DFT results

Li2O in #62 (at 4 GPa) was studied in r2SCAN, where its calculated smallest direct gap equals 7.248 eV.

SnIn2Te in #122 was studied in revM06, where its calculated smallest direct gap equals 1.506 eV.

AuZrPO5 in C2/c was studied in mBJ, where its calculated smallest direct gap equals 3.027 eV.

Within PBE0, NbCl5 in #194 is found to have a calculated smallest direct gap of 4.713 eV. Experimentally, NbCl5 (C2/m) has a band gap of 2.7 eV.

Within SCAN0, ZnCdMgSe3 in #186 (at 1.5 GPa) is found to have a calculated smallest direct gap of 3.099 eV and a median photon energy hν for optical transitions of 7.678 eV.

hexagonal β-CuCNS (ε_[1-100] = -2.4%, uniaxial) was studied in GW (G0W0 from PBE), where its calculated smallest direct gap equals 3.195 eV. Experimentally, CuCNS (rhombohedral beta-CuCNS, R3m) has a smallest direct gap of 3.84 eV (film, UV-vis absorption).

InGaCu2O4 in #164 was studied in GW (G0W0 from PBE), where its calculated smallest direct gap equals 2.274 eV.

Te in #148 (at 1 GPa) was studied in sX-LDA, where its calculated smallest direct gap equals 0.943 eV. When Te (P3121) at ambient pressure is measured, the band gap is 0.33 eV.

C6H14N8NiO2 in #14 (at 4 GPa) was studied in HSE06, where its calculated smallest direct gap equals 2.936 eV.

Within HSE06, Be4MgSSe4 in #160 is found to have a calculated smallest direct gap of 3.876 eV.

Within evGW0@r2SCAN, ScNaTe2 in #166 is found to have a calculated smallest direct gap of 2.928 eV.

Within HSE06, Ca2Sb3AsP2 in #1 (same cell size and shape as Ba2Sb3AsP2) is found to have a calculated smallest direct gap of 0.746 eV.

LuScLa2O6 in #6 was studied in HSE06, where its calculated smallest direct gap equals 5.079 eV.

Within HSE06+D3, BiSe2 in #12 is found to have a calculated smallest direct gap of 1.366 eV.

Within r2SCAN, BaSrO4 in #5 (same cell size and shape as SrCaO4) is found to have a calculated smallest direct gap of 3.638 eV.

Within DD-r2SCANH, orthorhombic PbCsBr3 in #62 (ε_[001] = +2%, uniaxial) is found to have a calculated smallest direct gap of 4.825 eV.

TlF in #57 was studied in M05-2X, where its calculated smallest direct gap equals 6.335 eV.

Ge2TeS3 in #5 (ε_[010] = +0.5%, uniaxial) was studied in revTPSS, where its calculated smallest direct gap equals 1.625 eV.

TaNa3Se4 in #121 was studied in SCAN0, where its calculated smallest direct gap equals 4.340 eV.

AgGaSTe in R3m was studied in LDA (remark: doubtful: the gap is so narrow that the bands may be crossed or inverted), where its calculated smallest direct gap equals 0.511 eV.

Within r2SCAN+D3(BJ), C10H6Br2N2O4 in #2 (at 2 GPa) is found to have a calculated smallest direct gap of 1.585 eV.

C2H3AuClN in #11 (at 1.5 GPa) was studied in GW (G0W0 from r2SCAN), where its calculated smallest direct gap equals 5.436 eV.

Within r2SCANh, Ruddlesden-Popper SnBa2O4 in #139 (ε_[110] = +2%, uniaxial) is found to have a calculated smallest direct gap of 4.586 eV and a median photon energy hν for optical transitions of 9.989 eV.

PtZnF6 in #148 was studied in B3LYP, where its calculated smallest direct gap equals 4.538 eV.